Computed values

Crystal; Symmetry; Case; Functional; Result; observed
In1 Rb1 Te2; I4/mcm, No. 140; -; HSE06; "calculated smallest direct gap 2.19 eV; calculated band gap in the presence of spin-orbit coupling 1.63 eV"; -
O13 Sr5 Ti5; P4/m, No. 83; -; r2SCAN; "calculated density 4.94 g/cc; energy relative to the most stable decomposition products 48 meV/atom; cohesion energy 6.25 eV atom⁻¹; density of states at the Fermi energy 0.16 per eV per atom"; -
S4 Si1 Sr2; P2_1, No. 4; temperature: 300; r2SCAN+rVV10; c-axis κ_lat at room temperature from first-principles Boltzmann transport (r²SCAN) 0.66 W m-1 K-1; -
wolframite-type manganese molybdate; P2/c, No. 13; -; Meep, on r2SCAN+U with the gap of HSE06; "248 nm extinction ratio as a wire-grid polarizer 26.0 dB; WGP transmittance at 248 nm 48 %"; -
Ba3Si2As4; C2/c; -; r2SCAN; V/N 31 Å^3/atom; volume 30.00 Å³/atom (diffraction)
Ca2 P2 Se6; P2_1/c, No. 14; -; HSE06; calculated energy gap 3.2 eV; -
rhombohedral ZIS; -; -; r2SCAN+rVV10; formation energy from the elements -0.8 eV atom⁻¹; -
LN-type zinc metastannate; -; (11-20) facet; r2SCAN; surface energy γ 1.6 J/m2; -
inverse spinel zinc orthostannate; Imma, No. 74; -; HSE06; calculated energy gap 2.8 eV; -
Ca2 Cd1 Pd2; C2/c, No. 15; -; r2SCAN; V/N 23 Å^3/atom; -
Hf6 N1 O1; R-3, No. 148; -; r2SCAN; calculated energy gap 0.0 eV; -
Ag1 As3; R-3m, No. 166; -; PBEsol; electrical resistivity at 300 K 20 μΩ·cm; -